Computed values

titanium tungsten indium carbide (TiWInC) (P6̄m2, No. 187) / HSE06 / volume: 14.5 Å³ per atom
barium calcium hafnium oxide (Ba₂Ca₄HfO₈) (I4/mmm, No. 139) / revPBE0+SOC / elastic Debye temperature: 401.0 K
scandium nickel arsenide (Sc₂NiAs) (Amm2, No. 38), -3% biaxial strain in the (001) plane, other dimensions held / PBEsol / density of states within about 0.2 eV of the Fermi level: 0.661 states/eV per atom / mean Fermi velocity: 2.671 10⁵ m/s / energy relative to the unstrained cell: 27.46 meV/atom / mean in-plane stress, positive in tension: -9.174 GPa
Hf3W2 (R-3m), on the lattice of Ta3W2 / r²SCAN+SOC / density of states within about 0.2 eV of the Fermi level: 0.816 states/eV per atom
NiGa₂S₄ (nickel gallium sulfide) (C2/m, No. 12), -1.5% uniaxial strain along [010] / optB88-vdW+U / magnetic moment: 0.00 μB per atom
calcium lanthanum selenide (CaLaSe₂) (P4/mmm, No. 123) / MACE-MPA-0 (machine-learned potential) / volume: 27.5 Å³ per atom
MnTiF₆ (manganese hexafluorotitanate) (Fm3̄m, No. 225) / HSE06 / magnetic moment: 0.62 μB per atom
calcium aluminum niobium oxide (Ca₂AlNbO₆) (Fm3̄m, No. 225) / vdW-DF-cx / formation energy: -3.25 eV per atom
HgS (mercury sulfide) (P4₂/mnm, No. 136) / PBEsol (remark: without LO-TO splitting) / highest zone-center phonon: 294 cm⁻¹; vs experimental value: HgS (cinnabar, P3121): highest zone-centre phonon = 347.6 cm⁻¹ (powder, Raman spectroscopy)
SSe₅Y₄ (P1̄, No. 2) / PBEsol / hole mass (harmonic mean over directions): 0.398 m_e / shear modulus (Hill average): 29.06 GPa / Young's modulus (Hill average): 72.67 GPa / highest zone-centre vibration of the computed cell: 260.9 cm⁻¹ / energy of mixing from Y2Se3 and Y2S3 in the C2/c structure: 8.286 meV/atom / Poisson's ratio (Hill average): 0.250
As₄CdGe₂Sn (I4̄, No. 82) / PET-OMat-S (machine-learned potential) (remark: doubtful: it relaxed to a cell whose proportions differ from the given one's by over 8%) / highest zone-centre vibration of the computed cell: 215.5 cm⁻¹ / energy of mixing from CdGeAs2 and SnGeAs2 in the I-42d structure: 8.907 meV/atom
ZrTa2PdZn2 (I4mm) / PBEsol / density of states within about 0.4 eV of the Fermi level: 0.825 states/eV per atom / highest zone-centre vibration of the computed cell: 226.0 cm⁻¹
In6P3BiSb2 (P3m1) / PET-OMat-S (machine-learned potential) / bulk modulus: 42 GPa
scandium indium aluminum nitride (Sc₃InAl₂N₆) (P3̄m1, No. 164) / r2SCAN / lowest optical phonon at the zone centre (negative if imaginary): 93.67 cm⁻¹ / mean lattice thermal conductivity at 300 K: 10.32 W/(m K) / lattice thermal conductivity across the c axis at 300 K: 11.46 W/(m K) / lattice thermal conductivity along the c axis at 300 K: 8.052 W/(m K) / mean lattice thermal conductivity at 300 K with a single isotope of each element: 10.33 W/(m K)
K2LiOCl (P4/mmm) / MS0 / electron effective mass: 0.48 electron masses
BrCl₂HNa₄ (P2/m, No. 10) / PBEsol / mean electronic relative permittivity: 2.802 / long-wavelength refractive index (mean over directions): 1.674